Calculated properties

* tetragonal NiO (P4₂/mmc), uniaxial strain ε = -2% along [100]: DFT (PBEsol) mean atomic volume 9 Å³/atom [observed: unstrained NiO (Fm-3m): volume = 9.11 Å³/atom (diffraction)]
* GaAlNP (P3m1): PW91 mean atomic volume 16 Å³/atom
* trigonal CuInO₂ (P3m1), uniaxial strain ε = +3% along [0001]: PBE+D3(BJ) mean atomic volume 14 Å³/atom [observed: unstrained CuInO2 (R-3m): volume = 13.60 Å³/atom (diffraction)]
* monoclinic ordered TiSi₀.₅Ge₀.₅ (P2₁/m), under biaxial strain of +1% in the (001) plane: PET-OMat-S (machine-learned potential) mean atomic volume 16 Å³/atom
* Hf2ZrMoO8 (Pmm2): PET-OMat-S (machine-learned potential) mean atomic volume 11 Å³/atom
* rhombohedral ordered Ge₀.₆₂₅Si₀.₃₇₅ (R3m), under biaxial strain of -1.5% in the (0001) plane: PET-OMat-S (machine-learned potential) mean atomic volume 22 Å³/atom
* trigonal N₃NbZr₂ (P3̄m1), under biaxial strain of +2.4% in the (112̄0) plane: PET-OMAD-S (machine-learned potential) mean atomic volume 12 Å³/atom
* SiS2 (P21/c): PBE+D3(BJ) mean atomic volume 22 Å³/atom [observed: SiS2 (I-42d): volume = 21.34 Å³/atom (diffraction)]
* tetragonal ordered In₀.₅Ga₀.₅N (P4̄m2): DFT-LDA mean atomic volume 13 Å³/atom
* In6GeS (P-6m2): MACE-MPA-0 (machine-learned potential) mean atomic volume 31 Å³/atom
* trigonal Mo₂RuSi₆ (P3̄m1), at a pressure of 3 GPa: DFT (r2SCAN) mean atomic volume 15 Å³/atom
* orthorhombic ordered In₀.₅Ga₀.₅P (Pmn2₁), under biaxial strain of -1.5% in the (001) plane: DFT (r2SCAN) mean atomic volume 23 Å³/atom
* monoclinic ordered MoS₀.₂₅Se₁.₇₅ (Cm), at a pressure of 3 GPa: r2SCAN+rVV10 mean atomic volume 19 Å³/atom
* monoclinic GeO₄Zn₃ (Cm), at a pressure of 6 GPa: PET-OMat-S (machine-learned potential) mean atomic volume 12 Å³/atom
* hexagonal As₂Cd₄Se (P6̄m2): DFT (PBEsol) mean atomic volume 29 Å³/atom
* CaCo2O4 (Pnma), -0.5% uniaxial strain along [100]: DFT (r2SCAN) mean atomic volume 9 Å³/atom
* tetragonal AsIn₃Sb₂ (I4/mmm), under biaxial strain of -4.5% in the (001) plane: DFT (PBE) mean atomic volume 26 Å³/atom
* hexagonal Cs (P6₃/mmc): PET-OMAD-S (machine-learned potential) mean atomic volume 116 Å³/atom [observed: Cs (Im-3m): volume = 111.66 Å³/atom (78 K, diffraction)]
* NiAs-type MoN (P63/mmc), +0.5% biaxial strain in the (0001) plane: DFT (PBEsol) mean atomic volume 10 Å³/atom [observed: unstrained MoN (P63mc): volume = 10.01 Å³/atom (diffraction)]
* CaCu5-type LaNi5 (P6/mmm): SevenNet-l3i5 (machine-learned potential) mean atomic volume 14 Å³/atom [observed: volume = 14.42 Å³/atom (diffraction)]
* cubic AgBiI₆K₂ (Fm3̄m), at a pressure of 2 GPa: MACE-MPA-0 (machine-learned potential) mean atomic volume 41 Å³/atom
* trigonal C₃Ge₂Si₄Sn (P3m1): PET-MAD-S 1.6 (machine-learned potential) mean atomic volume 15 Å³/atom
* monoclinic Ag₂CuNi₃Sn₂ (Pm), under biaxial strain of +1% in the (010) plane: MACE-MPA-0 (machine-learned potential) mean atomic volume 15 Å³/atom
* orthorhombic ordered Cd₀.₂₅Zn₀.₇₅S₀.₅Te₀.₅ (Cmm2), uniaxial strain ε = +0.5% along [001]: DFT (PBEsol) mean atomic volume 25 Å³/atom